Simulation summary

* Pd2Cu7Sn3 in Imm2: MACE-MPA-0 (machine-learned potential) shear modulus (VRH average) 35.23 GPa, polycrystalline Young's modulus (Hill) 96.20 GPa, Hill-averaged Poisson ratio 0.365, polycrystalline P-wave velocity 4.187 km s⁻¹, polycrystalline transverse sound velocity 1.929 km s⁻¹, θD from the mean sound velocity 263.4 K
* VSe in Cmcm, uniaxial strain ∥ [010]: +3%, transverse dimensions constant: MACE-MPA-0 (machine-learned potential) (remark: doubtful: it relaxed to a cell whose proportions differ from the given one's by over 8%) strain energy per atom 4.176 meV atom⁻¹, σ (uniaxial, tension positive) 2.481 GPa
* Pt₂PdBaO₆ in Cmmm, fixed SrPdPt₂O₆ cell: DFT-r2SCAN (remark: doubtful: two programs disagree under PBEsol) bulk modulus B0 226 GPa
* Zn₅MgBaP₂ in P4/mmm: DFT-PBEsol average volume per atom 18.3 Å3/atom
* PtSi in C2/m: PET-OMAD-S (machine-learned potential) average volume per atom 15.6 Å3/atom [lab value: PtSi (Pnma): volume = 14.79 Å³/atom (diffraction)]
* ZrO2 in Pca21, +1.5% biaxial strain in the (010) plane: DFT-PBEsol average volume per atom 11.5 Å3/atom [lab value: unstrained ZrO2 (Pca21): volume = 11.28 Å³/atom (diffraction)]
* ZnNa₂F₄ in I4/mmm: DFT-HSE06 calculated band gap 6.15 eV
* 8H-SiC in P63mc, +5.4% shear strain between [11-20] and [1-100]: GW (G₀W₀@HSE06) absorption edge at α = 10 μm⁻¹ 5.732 eV, reflectance at 589 nm 18.90 %, index of refraction at 589 nm 2.538, absorption index k at 589 nm 0.000, index of refraction at 193 nm 3.691, absorption index k at 193 nm 0.505 [lab value: unstrained SiC (moissanite, P63mc): refractive index = 2.69 (single crystal)]
* Y3SiN in Pm-3m: N12-SX calculated band gap 0.00 eV
* SnGeIn₄Se₈ in R3m: DFT-HSE06 calculated band gap 0.00 eV
* Ga₆Ba₅ in P6̄m2: DFT-HSE06 bulk modulus B0 29 GPa
* MnBPb in P2₁/m, ↑↓↑↓ spin order: DFT-r2SCAN N(E) within ~0.4 eV of EF 0.492 states/eV per atom, largest atomic spin magnetic moment 3.512 μB
* Sc₄CP₂ in I4/mmm: HSEsol average volume per atom 17.3 Å3/atom
* Hf2FeGe in Cmcm: DFT-PBEsol formation energy -0.55 eV/atom
* beta-Cr₂N in P3̄1m, uniaxially strained by +2% along [11̄00]: DFT-PBEsol average volume per atom 9.5 Å3/atom [lab value: unstrained Cr2N (P-31m): volume = 9.97 Å³/atom (diffraction)]
* Sc₅PSe₄ in I4/m, 8 GPa: SG4 N(E) within ~0.2 eV of EF 0.458 states/eV per atom
* V3Te4Se2 in P3m1: rVV10 net magnetic moment μ 0.33 μ_B/atom
* Hf₂LaMg₃ in P4/mmm: SevenNet-l3i5 (machine-learned potential) formation energy 0.15 eV/atom
* V2MoGe2 in P4/mbm: DFT (LDA) N(E) within ~0.2 eV of EF 0.945 states/eV per atom
* In4TeS3 in P21: DFT-r2SCAN average volume per atom 27.5 Å3/atom
* alpha-USi₂: DFT-HSE06 average volume per atom 17.5 Å3/atom [lab value: volume = 18.14 Å³/atom (diffraction)]
* RhTeCl in C2/m: r2SCAN+D3(BJ) (remark: doubtful) average electron effective mass 0.47 m0
* C₄S₆ in P2₁/c, 1.5 GPa: rVV10 average volume per atom 17.3 Å3/atom
* ZrY₂CaO₆ in R3: SevenNet-0+D3(BJ) (machine-learned potential) formation energy -3.48 eV/atom